Calculated properties

SrAuIn (Pnma), +0.75% biaxial strain in the (001) plane by r2SCAN+SOC -> calculated band gap E$_g$ 0.00 eV
orthorhombic Li$_3$NbS$_2$Se$_2$ (Cmm2), biaxially strained by +1.6% in the (100) plane by AM05 -> calculated band gap E$_g$ 2.49 eV
tetragonal CsRbWO$_4$ (I-4), at the lattice parameters of CsRbOsO$_4$ by DD-r2SCANH -> calculated band gap E$_g$ 8.38 eV
MoP (P-6m2), +1% biaxial strain in the (11-20) plane by HSE06 -> calculated band gap E$_g$ 0.00 eV [lab value: unstrained MoP (P-6m2): band gap = 0 eV (a metal, no gap)]